First-principles data

| Crystal | Space group | System | measured | Theory | Remark | Result |
|---|---|---|---|---|---|---|
| Heusler Co2FeGe | - | - | saturation moment per atom 1.48 μB (Heusler) | DFT (PBEsol) | - | net moment 1.36 μB per atom |
| Cs3FO4 | I4/mmm | - | - | SevenNet-0 (machine-learned potential) | - | shear modulus (Hill average) 9.26 GPa; Young's modulus (Hill average) 23.96 GPa; elastic constant C11 35.59 GPa; elastic constant C12 19.85 GPa; elastic constant C13 10.30 GPa; elastic constant C33 27.11 GPa |
| AlCl6Co | C2 | - | - | r2SCAN+rVV10 | - | lattice constant a 5.815 Å; lattice constant b 10.06 Å; lattice constant c 5.997 Å; density 2.976 g/cm³; mean distance to the nearest neighbour 2.255 Å |
| AlPbPt6 | P4/mmm | - | - | DFT (LDA) | - | density of states within about 0.2 eV of the Fermi level 0.542 states/eV per atom |
| BaLuO8P2 | P-3m1 | (0001) biaxial strain, ε = -1% | - | BEEF-vdW | - | volume 16.1 Å³ per atom |
| B2LaRe2 | I4/mmm | - | - | DFT (r2SCAN) | - | energy of formation -0.26 eV per atom |
| ordered HgS0.25Se0.25Te0.5 | Ama2 | - | - | DFT (PBEsol) | - | volume 30.8 Å³ per atom |
| AgAlLiScSe4 | Ama2 | - | - | AK13 | doubtful | hole mass (harmonic mean over directions) 1.606 m_e |
| C6H3Cl2NO2 | P21/m | at 6 GPa | - | r2SCAN+D3(BJ) | without LO-TO splitting | top optical phonon 3283 cm⁻¹ |
| Na2Se4SiZn | I-4 | at 6 GPa | - | hybrid DFT (HSE06) | - | volume 21.7 Å³ per atom |
| B4Fe3Mo | Cc | - | - | DFT (r2SCAN) | - | net moment 0.85 μB per atom |
| Fe2Na6O5 | Cm | - | - | hybrid DFT (HSE06) | - | calculated smallest direct gap 2.696 eV; largest spin moment on one atom 3.551 μB |
| PSb2Sc4Te | P4/mmm | - | - | DFT (r2SCAN) | - | energy of formation -1.26 eV per atom |
| Ga2Ge2NY2 | I4/mmm | at 7.5 GPa | - | DFT (r2SCAN) | - | change in volume -7.252 % |
| ordered RbTe0.5Se0.5S2 | P1 | +1.2% uniaxial deformation along [001] | - | DFT (r2SCAN) | - | energy relative to the unstrained cell 0.179 meV/atom; uniaxial stress, positive in tension 0.150 GPa |
| Cu2GeMnS4 | I-42m | - | Cu2GeMnS4 (Pmn21): ordered moment 4.3 μB (for Mn, neutron diffraction) | DFT (PBEsol) | - | density of states within about 0.2 eV of the Fermi level 0.119 states/eV per atom; spin polarisation near the Fermi level 14.21 %; largest spin moment on one atom 3.948 μB |
| CoCu2GaSc4 | R-3m | - | - | r2SCAN+rVV10 | - | density of states within about 0.2 eV of the Fermi level 0.583 states/eV per atom |
| VHfTaS6 | R3 | - | - | r2SCAN+D3(BJ) | doubtful: it includes the strain energy of another functional's geometry | energy of formation -1.41 eV per atom |
| Ge2Pt2Zn | P-3m1 | at 8 GPa | - | hybrid DFT (HSE06) | - | elastic constant C33 310.1 GPa; elastic constant C44 47.30 GPa; Poisson's ratio (Hill average) 0.396; longitudinal speed of sound in a polycrystal 4.329 km/s; transverse speed of sound in a polycrystal 1.794 km/s; elastic Debye temperature 240.0 K |
| ordered K0.5Na0.5Sr0.5Ca0.5I3 | R3 | - | - | hybrid DFT (HSE06) | - | energy of formation -1.76 eV per atom |
| Ag4CoCu5 | P3m1 | - | - | EAM (force field) | - | shear modulus (Hill average) 31.54 GPa; Young's modulus (Hill average) 86.76 GPa; elastic constant C11 158.0 GPa; elastic constant C12 104.1 GPa; elastic constant C13 81.42 GPa; elastic constant C33 196.3 GPa |
| BiCaO3 | R-3 | - | - | DFT (PBEsol) | - | onset of strong absorption (10 per μm) 1.216 eV; reflectance at 589 nm 12.08 %; refractive index at 589 nm 1.979; extinction coefficient at 589 nm 0.359; refractive index at 193 nm 1.738; extinction coefficient at 193 nm 1.503 |
| C2CaMgN4 | R-3m | - | - | mBEEF | - | mean electron mass 0.85 electron masses |
| GaLu3O | Pm-3m | - | - | TM | - | volume 18.6 Å³ per atom |